Calculations on HfZrO4 (I41/a) (+1.2% uniaxial strain along [001]) with PBEsol yield a V/N of 11.0 Å^3/atom. With rSCAN, we obtain for aluminum gallium phosphide (Al2GaP3) (Cm, monoclinic) (remark: doubtful: it includes the strain energy of another functional's geometry) an energy relative to the Imm2 ordering of -0.358 meV/atom. With HSE06@PBE, we obtain for Sb2SeTe2 (R3m, rhombohedral) a computed band gap E_g of 0.32 eV. Experimentally, Sb2SeTe2 (alloy, R-3m) has a band gap of 0.38 eV (4.2 K, infrared transmission). With r2SCAN, we obtain for Ti8CN7 (Cmmm, orthorhombic) a d_max from C to its first coordination shell of 2.125 Å. With PBEsol, we obtain for ZnWO4 (zinc tungstate) (P2/c, monoclinic) (+0.75% uniaxial strain parallel to [100]) an a-axis lattice constant of 4.706 Å, a lattice constant b of 5.701 Å, a unit-cell edge length c of 4.917 Å, a ρ_calc of 7.885 g/cm3, a mean nearest-neighbor separation of 1.881 Å and a d_min(Zn–first shell) of 2.039 Å. In the lab, ZnWO4 (P2/c) shows a = 4.699, b = 5.729, c = 4.937 Å (single crystal, 293 K, single-crystal X-ray diffraction, on the paper's own axes). In the lab, unstrained ZnWO4 (sanmartinite, P2/c) shows a density of 7.872 g/cm³ (X-ray density). Calculations on SnS2 (tin disulfide) (I-42d, tetragonal) with r²SCAN+D3(BJ) yield a structural energy difference relative to the Fd-3m form of 97.70 meV/atom. With HSE06@PBE, we obtain for ZnPbO2 (P4mm) (+1.6% uniaxial strain along [110], other dimensions held) a computed band gap E_g of 2.93 eV. Calculations on Cd2SO4 (P2/c, monoclinic) with mBJ yield an orientationally averaged effective hole mass (harmonic average) of 0.848 m₀. With rSCAN, we obtain for vanadium niobium nitride (V2NbN3) (P-6, hexagonal) (ε_biax = +2.25% in the (0001) plane, all other strains zero) an electronic density of states near the Fermi level (within about 0.2 eV) of 0.265 states/eV per atom, a strain energy of 21.93 meV/atom and an average in-plane normal stress (+ tensile, − compressive) of 15.32 GPa. Calculations on WTeMo2O12 (Cm, monoclinic) (ε_biax = -1.5% in the (001) plane, all other strains zero) with PET-MAD-S 1.6 (machine-learned potential) yield a strain energy of 8.469 meV/atom and an average in-plane normal stress (+ tensile, − compressive) of -6.811 GPa. With optB88-vdW, we obtain for 1T-platinum diselenide (-0.75% biaxial strain parallel to (0001)) (remark: doubtful: it relaxed to a cell whose proportions differ from the given one's by over 8%) a computed band gap E_g of 0.00 eV. In experiments on PtSe2 (1T, P-3m1), the band gap is 0.62 eV (film, bilayer, scanning tunneling spectroscopy). With PET-OMat-S (machine-learned potential), we obtain for PtNi3 intermetallic (C2/m, monoclinic) (-0.5% uniaxial strain parallel to [001]) a V/N of 12.1 Å^3/atom. Calculations on Sr4NiV2O10 (I4/mmm) with PBE+U yield an a-axis lattice constant of 3.886 Å and a unit-cell edge length c of 28.62 Å. Calculations on CsCl-type HgMn (+1.5% biaxial strain parallel to (111)) with LDA yield a net magnetic moment μ of 0.00 μ_B/atom. Calculations on cadmium aluminum indium telluride (CdAlInTe4) (I-4, tetragonal) with r2SCAN (remark: doubtful) yield a m_e* of 0.50 m₀. With r2SCAN, we obtain for ordered Sn0.5Ge0.5N (I-42d, tetragonal) (P = 8 GPa) a relative volume change of -6.557 %.